Within LDA, Al<sub>7</sub>PAs<sub>6</sub> (space group Imm2, No. 44) is found to have a calculated lowest direct bandgap of 1.343 eV.
CdCo<sub>3</sub>O<sub>4</sub> (space group Pm, No. 6) was studied in MACE-MPA-0 (machine-learned potential) (remark: not the ground state; without LO-TO splitting), where its highest Γ-point phonon frequency equals 499 cm⁻¹.
TaWMo2Se8 (space group Cm) (+1.5% uniaxial strain along [001]) was studied in GFN1-xTB (tight binding), where its calculated energy gap equals 0.00 eV.
Within GGA-PBEsol, LiAlH<sub>4</sub> (space group P-43m, No. 215) ((110) in-plane biaxial strain of -0.75%) is found to have an atomic volume of 10.7 Å³ per atom. When unstrained LiAlH4 (P21/c) is measured, the volume is 11.47 Å³/atom (diffraction).